First-principles data

Q: What does LDA give for a 2D form of trigonal H₂Cd₂O₃ (P-3m1) (2 monolayers)?
A: The valence band maximum below the vacuum level is 4.00 eV.

Q: What does rVV10 give for the (100) surface of IrBiS (Pca21) (12.3 Å film)?
A: The valence band maximum below the vacuum level is 4.73 eV.

Q: What does LDA give for the (010) surface of CdZn4Se4Te (Imm2) (8.2 Å film)?
A: The valence band maximum below the vacuum level is 5.20 eV.

Q: What does GGA-PBEsol give for the (11-20) rhombohedral ordered Mg₀.₄Cd₀.₆S surface (R-3m) (film thickness 7.5 Å)?
A: The valence band maximum below the vacuum level is 5.18 eV.

Task: estimate the HSE03 result for the (100) surface of Ta2MoSi2 (P4/mbm) (6.5 Å film).
Answer: valence band maximum below the vacuum level 4.62 eV

Task: estimate the LDA+U result for a sheet of PuBr3 (Cmcm) (2 layers).
Answer: valence band maximum below the vacuum level 7.00 eV

Task: estimate the HISS result for the (110) cubic NaPbIrH₆ surface (F-43m) (film thickness 10.4 Å).
Answer: valence band maximum below the vacuum level 5.66 eV

Q: What does LDA give for the (100) orthorhombic KGeNO surface (Pca2₁) (film thickness 14.4 Å)?
A: The valence band maximum below the vacuum level is 4.87 eV.

Task: estimate the r²SCAN result for the (110) wolframite NiWO₄ surface (film thickness 10.6 Å) (remark: not the ground state).
Answer: valence band maximum below the vacuum level 7.78 eV

Task: estimate the LDA result for the (001) orthorhombic Sc₂InN₃ surface (Cmcm) (film thickness 4.5 Å).
Answer: valence band maximum below the vacuum level 4.52 eV

Q: What does vdW-DF3-opt1 give for the (101) tetragonal Ba₃Y₂O₆ surface (I4/mmm) (film thickness 12.8 Å)?
A: The valence band maximum below the vacuum level is 4.28 eV.

Q: What does HSE06+D3(BJ) give for a 2D form of monoclinic ThSe₂Cl₂ (C2/m) (layer count 1)?
A: The valence band maximum below the vacuum level is 6.57 eV.

Q: What does LDA give for the (001) pseudobrookite Sc₂TiO₅ surface (film thickness 20.0 Å)?
A: The valence band maximum below the vacuum level is 7.57 eV.

Task: estimate the GGA-PBEsol result for a (11-20)-cut slab of MgTi₃O₆ (approximately 8 Å thick, indexed in the ordered unit cell, with N on the outermost O sites).
Answer: valence band maximum below the vacuum level 6.03 eV

Task: estimate the SG4 result for the (11-20) trigonal ordered Mg₀.₅Hg₀.₂₅Zn₀.₂₅Te surface (P3m1) (film thickness 4.5 Å).
Answer: valence band maximum below the vacuum level 5.59 eV

Task: estimate the r2SCAN+rVV10 result for the (100) tetragonal NaLiTe surface (P4/nmm) (film thickness 11.2 Å).
Answer: valence band maximum below the vacuum level 4.81 eV

Task: estimate the GGA-PBEsol result for the (010) monoclinic MgCu₂SiSe₃Te surface (Cm) (film thickness 16.3 Å).
Answer: valence band maximum below the vacuum level 5.46 eV

Task: estimate the r2SCAN+rVV10 result for a 2D form of ZrS₂.
Answer: valence band maximum below the vacuum level 6.80 eV

Task: estimate the GGA-PBEsol result for the (11-20) surface of wurtsalt ZnZrN2 (P3m1) (8.2 Å film).
Answer: valence band maximum below the vacuum level 4.43 eV

Q: What does HSE give for the (010) orthorhombic BeGeN₂ surface (Pna2₁) (film thickness 8.9 Å)?
A: The valence band maximum below the vacuum level is 6.76 eV.

Task: estimate the r²SCAN result for the (100) tetragonal AlNbO₄ surface (I4₁md) (film thickness 9.7 Å).
Answer: valence band maximum below the vacuum level 7.60 eV

Task: estimate the r²SCAN result for the (010) surface of Al2B2N3As (Cm) (5.3 Å film).
Answer: valence band maximum below the vacuum level 5.41 eV

Task: estimate the r2SCAN+D3(BJ)-ATM result for the (11-20) rhombohedral KPF₆ surface (R-3) (film thickness 14.6 Å).
Answer: valence band maximum below the vacuum level 9.70 eV

Q: What does r2SCAN+D3(BJ) give for a 2D form of Sn₃Ge₃S₄Se₈?
A: The valence band maximum below the vacuum level is 6.10 eV.

Task: estimate the r2SCAN+SOC result for the (001) orthorhombic SrAg₂GeS₄ surface (I222) (film thickness 3.8 Å).
Answer: valence band maximum below the vacuum level 5.76 eV

Task: estimate the HSE result for the (010) orthorhombic AgIn₂SbTe₂ surface (Cmc2₁) (film thickness 11.8 Å).
Answer: valence band maximum below the vacuum level 5.15 eV

Task: estimate the HSE12s+SOC result for the (11-20) rhombohedral PbSnO₃ surface (R-3) (film thickness 5.5 Å).
Answer: valence band maximum below the vacuum level 7.08 eV

Task: estimate the HSE result for the (100) tetragonal AgInGeO₄ surface (I-4) (film thickness 5.4 Å).
Answer: valence band maximum below the vacuum level 7.71 eV

Q: What does r²SCAN give for the (001) orthorhombic CuPdBiSe₃ surface (P2₁2₁2₁) (film thickness 13.3 Å)?
A: The valence band maximum below the vacuum level is 5.22 eV.

Q: What does r²SCAN give for the (11-20) surface of In2Al2P3As (P3m1) (6.1 Å film)?
A: The valence band maximum below the vacuum level is 5.76 eV.

Q: What does GGA-PBEsol give for the (11-20) rhombohedral Li₄ZnN₂ surface (R-3m) (film thickness 7.2 Å)?
A: The valence band maximum below the vacuum level is 3.86 eV.

Q: What does rev-vdW-DF2 give for a sheet of GeS (P63mc) (1 layer) (remark: doubtful)?
A: The valence band maximum below the vacuum level is 6.73 eV.
In experiments on GeS (orthorhombic (GeS-type, Pnma)), the ionisation energy is 5.7 eV (photoemission).